DFT results

crystal, space group, case, theory, cell volume per atom [Å3/atom], experimental value
orthorhombic Cr₂AsBr₂I, Pmm2, -, DFT-LDA, 23.7, -
cubic perovskite potassium magnesium hydride, -, +0.75% biaxial strain in the (001) plane, DFT (PBE), 13.2, unstrained KMgH3 (Pm-3m): volume 13.04 Å³/atom (diffraction)
Ti3Al5, Pmmm, +1.5% biaxial strain in the (001) plane, MACE-MPA-0 (machine-learned potential), 16.2, -
hexagonal Fe₃Sn, P6₃/mmc, spins ferromagnetic, DFT (PBEsol), 13.2, Fe3Sn (P63/mmc): volume 13.98 Å³/atom (diffraction)
monoclinic KLiNb₂O₆, C2, +2.4% biaxial strain in the (001) plane, r2SCAN meta-GGA, 14.5, -
FeB-type TiSi, Pnma, +1% biaxial strain in the (001) plane, PET-OMat-S (machine-learned potential), 15.2, -
tetragonal LiCuIn₂S₄, I4̄, -, DFT (PBE), 22.5, -
NaLuS2, R-3m, -, DFT (PBE), 22.0, "volume 21.69 Å³/atom (300 K, diffraction)"
trigonal Nb₄SSe₇, P3m1, -, PBE+D3(BJ), 20.9, -
rhombohedral zinc zirconate, R3c, -, SevenNet-0 (machine-learned potential), 12.1, -
trigonal ErCo₈Al₃, P3m1, -, DFT (PBE), 12.9, -
rhombohedral Nb₂CO, R3̄m, -, SevenNet-l3i5 (machine-learned potential), 11.6, -
tetragonal ScGaN₂, P4/mmm, +0.8% uniaxial strain along [110], PET-MAD-S 1.6+D3(BJ) (machine-learned potential), 10.4, -
ZrO2, Pca21, -3% biaxial strain in the (001) plane, DFT (PBEsol), 10.8, unstrained ZrO2 (Pca21): volume 11.28 Å³/atom (diffraction)
fcc nickel, -, +0.8% biaxial strain in the (111) plane, CHGNet 0.3.0 (machine-learned potential), 10.9, unstrained Ni (Fm-3m): volume 10.94 Å³/atom (diffraction)
bridgmanite (magnesium metasilicate), -, -, DFT-LDA, 8.0, volume 8.12 Å³/atom (diffraction)
trigonal Mo₂Pt₃, P3̄m1, -, r2SCAN meta-GGA, 15.6, -
NiAsSe, P213, at 8 GPa, SevenNet-l3i5 (machine-learned potential), 15.7, NiAsSe (P213) at ambient pressure: volume 16.66 Å³/atom (diffraction)
ε-InSe, P-6m2, -0.8% biaxial strain in the (0001) plane, RPBE+D3, 30.0, -
monoclinic NaLiPd₆, C2/m, -, PET-OMat-S (machine-learned potential), 15.4, -
SnSiGe2, P-4m2, +1% biaxial strain in the (001) plane, GFN1-xTB (tight binding), 25.4, -
orthorhombic NbRuO₄, Cmmm, +0.5% biaxial strain in the (010) plane, DFT (PBEsol), 11.1, -
SiGe5N8, Cc, -2.4% biaxial strain in the (001) plane, r2SCAN meta-GGA, 11.6, -
LaBiAl2O6, I-42m, +1.5% uniaxial strain along [100], PET-OMat-S (machine-learned potential), 11.1, -
hexagonal LuIn₂Bi₂As, P6̄m2, -, PET-MAD-S 1.6 (machine-learned potential), 36.0, -
Ga3AlP4, R3m, -, DFT (PBE), 20.8, -
CdZnTe2, P-4m2, -, DFT-LDA, 29.5, -
hocartite (Ag₂FeSnS₄), -, -, SevenNet-0 (machine-learned potential), 23.1, volume 22.57 Å³/atom (diffraction)
In, Im-3m, at 1 GPa, PET-OMAD-S (machine-learned potential), 25.2, In (I4/mmm) at ambient pressure: volume 26.14 Å³/atom (diffraction)
MoGeSi, Cmcm, +1% biaxial strain in the (010) plane, PET-MAD-S 1.6 (machine-learned potential), 14.4, -
monoclinic SnSiS₂Se₂, P2/m, -, PBE+D3(BJ), 22.1, -
Pb2AlNbO6, P4/mmm, +2% biaxial strain in the (100) plane, DFT (PBE), 12.9, -